MACE-MPA-0 (machine-learned potential) run on LiNbO2 (P63/mmc), +2% biaxial strain in the (0001) plane finished: energy relative to the unstrained structure = 11.40 meV/atom, mean in-plane stress (negative in compression) = 8.785 GPa
r²SCAN run on gamma-Ge3N4, biaxial ε∥ = -1.5%, (001) plane finished: atomic volume = 9.7 Å³/atom
SevenNet-0 (machine-learned potential) run on Hg6S5Se (P3m1, #156) (remark: without LO-TO splitting) finished: top zone-centre optical mode = 258 cm^-1
PET-OMAD-S+D3(BJ) (machine-learned potential) run on Al4GaSb5 (I-4, #82) finished: K0 = 56 GPa
LDA run on rock-salt HfN (Fm-3m, #225), pressurized to 10 GPa finished: atomic volume = 10.8 Å³/atom [expt.: HfN (Fm-3m) at ambient pressure: volume = 11.53 Å³/atom (diffraction)]
HSE06@PBE run on Mg2Na2CS (P4mm, #99), biaxial ε∥ = +1.5%, (001) plane finished: computed electronic band gap = 1.24 eV
HSE06 run on PtZrS2Te2, sheet (remark: doubtful: the step to a band edge, which was taken from another method's bands, may not hold here) finished: ionisation energy = 4.53 eV
PBE run on RuIr2Co (C2/m) finished: lattice parameter a = 8.842 Å, b-axis length = 2.689 Å, c lattice constant = 4.617 Å, theoretical density = 16.74 g cm⁻³, mean distance to the closest neighbouring atom = 2.652 Å, cell angle beta (conventional cell) = 100.3 deg
PBE run on InAgLa2Sb4 (P-4m2, #115), pressurized to 3 GPa finished: atomic volume = 26.6 Å³/atom
r²SCAN run on MgO (Fm-3m, #225), uniaxial [111] strain of +2% finished: conduction-band effective mass = 0.35 m0
PET-OMat-S (machine-learned potential) run on Pt4Mn (I4/mmm, #139) finished: heat of formation = -0.20 eV per atom
optB88-vdW run on AuGaSTe (Fmmm) finished: heat of formation = 0.00 eV per atom